According to DFT-PBEsol, Zn2GaPN4 (I-4) has a formation energy of -0.54 eV/atom.
At the rigid-ion Morse (force field) level, ordered Mg0.5Zn0.5O (P-6m2) ([1-100] axis strained uniaxially by +1.6%) shows an energy relative to the unstrained cell of 0.538 meV/atom and a uniaxial stress, positive in tension of 1.027 GPa.
At the hybrid DFT (HSE06) level, NbWMo4 (Cmm2) shows a density of states within about 0.2 eV of the Fermi level of 0.412 states/eV per atom.
At the DFT (LDA) level, SrNiAuCd (R3m) shows a density of states within about 0.2 eV of the Fermi level of 0.477 states/eV per atom and a mean Fermi velocity of 5.284 10⁵ m/s.
According to DFT (r2SCAN), MgS2 (Pa-3) (biaxially strained by +2% in the (001) plane, cell otherwise fixed) has a mean distance to the nearest neighbour of 2.262 Å, a shortest distance from Mg to its first shell of neighbours of 2.598 Å and a longest distance from Mg to its first shell of neighbours of 2.642 Å.
At the revTPSS level, MgTiN2 (R-3m) shows a volume of 9.9 Å³/atom.
At the WC level, SrAu2Zn2 (I4/mmm) shows a formation energy of -0.51 eV/atom.
According to DFT (r2SCAN), Co2Ni3Ag (P4/mmm) (+1.5% biaxial strain in the (001) plane) (remark: without LO-TO splitting) has a highest zone-center phonon of 268 cm-1.
According to DFT (r2SCAN), RbNa2CuO2 (I4/mmm) (fixed CsNa2CuO2 cell) has a calculated smallest direct gap of 2.372 eV.
At the DFT-PBEsol level, BeCdSn2Sb2As2 (Fmm2) shows a bulk modulus of 53 GPa.
According to WC, FePdCu2 (P4mm) has a magnetic moment of 0.77 μB/atom.
At the DD-r2SCANH+SOC level, LaHfBiO6 (P312) shows a calculated band gap of 4.54 eV.
According to hybrid DFT (HSE06), CrSnO4 (P2_13) (fixed WSnO4 cell) has a calculated band gap of 3.35 eV.
According to r2SCAN+D3(BJ), LiHg2AlSe4 (I-4) (remark: without LO-TO splitting) has a highest zone-center phonon of 378 cm-1.
At the DFT (r2SCAN) level, ordered SrZn1.5Cd0.5O3 (C2) shows a lowest optical phonon at the zone centre (negative if imaginary) of 36.17 cm⁻¹.
According to DFT-PBEsol, manganese diboride (MnB2) (P6_3/mmc) (fixed WB2 cell) (remark: without LO-TO splitting) has a highest zone-center phonon of 839 cm-1.
At the HSEsol level, Pd2Fe7 (P-31m) shows a magnetic moment of 2.46 μB/atom.
At the PBEsol+D3(BJ) level, Sr2STe (P4/mmm) shows a volume of 30.5 Å³/atom.
According to HSE06+BSE, Al2O3 (P63/mmc) (at 4 GPa) has a refractive index at 589 nm with excitons of 1.776. As measured, Al2O3 (sapphire, R-3c) at ambient pressure has a refractive index of 1.76 (visible).
At the DFT-PBEsol level, WPdPt (Cmcm) ((100) plane strained biaxially by +1.2%) shows a density of states within about 0.2 eV of the Fermi level of 0.616 states/eV per atom, an energy relative to the unstrained cell of 7.789 meV/atom and a mean in-plane stress, positive in tension of 6.827 GPa.
According to PET-MAD-S 1.6 (machine-learned potential), CdGe3C2 (P3m1) (at 5 GPa) (remark: without LO-TO splitting) has a highest zone-center phonon of 749 cm-1.
At the HISS level, AgIn2SnBi (P3m1) (remark: without LO-TO splitting) shows a highest zone-center phonon of 132 cm-1.
According to DFT (r2SCAN), ordered Sr2SnTe0.5Se2.5 (C2/m) (fixed Ca4Sn2TeSe5 cell) has a mean distance to the nearest neighbour of 3.000 Å and a mean distance from the Sr site to its 6 nearest neighbours of 3.059 Å.
At the PBEsol+DMFT level, Ti2Zn2Sn (Cmmm) (on the lattice of Sc2Zn2Sn) shows a largest lasting moment of a d shell in the paramagnet of 0.390 μB, a largest instantaneous moment of a d shell of 1.783 μB and a mass enhancement of the quasiparticles of 1.383.
At the DFT (r2SCAN) level, Cu10InSn (C2/m) ((010) plane strained biaxially by -2.4%) (remark: without LO-TO splitting) shows a highest zone-center phonon of 252 cm-1.
At the DFT-PBEsol level, Cu4Ag4Ge (I4/mmm) (remark: doubtful) shows a density of states within about 0.2 eV of the Fermi level of 0.258 states/eV per atom.
At the WC level, ordered Cs0.5Rb0.5NaS (P4mm) shows a volume of 28.6 Å³/atom.
At the rSCAN level, Ta3W (P4/mmm) shows a density of states within about 0.2 eV of the Fermi level of 1.025 states/eV per atom and a mean Fermi velocity of 5.925 10⁵ m/s.
According to PBEsol+SOC, rock-salt TlBr (Fm-3m) has a volume of 35.0 Å³/atom. Experimentally, TlBr (Pm-3m) has a volume of 31.52 Å³/atom (diffraction).
At the HISS level, SrMn2As2 (P-3m1) (fixed SrMn2P2 cell) (remark: doubtful: it relaxed to a cell whose proportions differ from the given one's by over 8%; without LO-TO splitting) shows a highest zone-center phonon of 231 cm-1.
According to DFT (r2SCAN), InGaAlN3 (P6_3mc) has a static dielectric constant of 10.3.
At the hybrid DFT (HSE06) level, RhAgCu4 (F-43m) shows a density of states within about 0.2 eV of the Fermi level of 0.279 states/eV per atom, a shear modulus (Hill average) of 53.75 GPa, a Young's modulus (Hill average) of 142.8 GPa, an elastic constant C11 of 193.5 GPa, an elastic constant C12 of 110.9 GPa and an elastic constant C44 of 64.08 GPa.